DFT results

Compound, Space group, System, Method, Result, experimental value
Zr6C5, C2/m, "neutral B interstitial, 33-atom cell", HSE06, density of states N(E) averaged over approximately E_F ± 0.4 eV 0.195 states/eV per atom, -
12H polytype of cadmium iodide, P3̄m1, "freestanding sheet, 1 monolayer", HSEsol, theoretical smallest direct gap 3.590 eV, "CdI2 (P63mc): smallest direct gap 3.8 eV (at an unstated temperature, by optical reflectivity, on a single crystal)"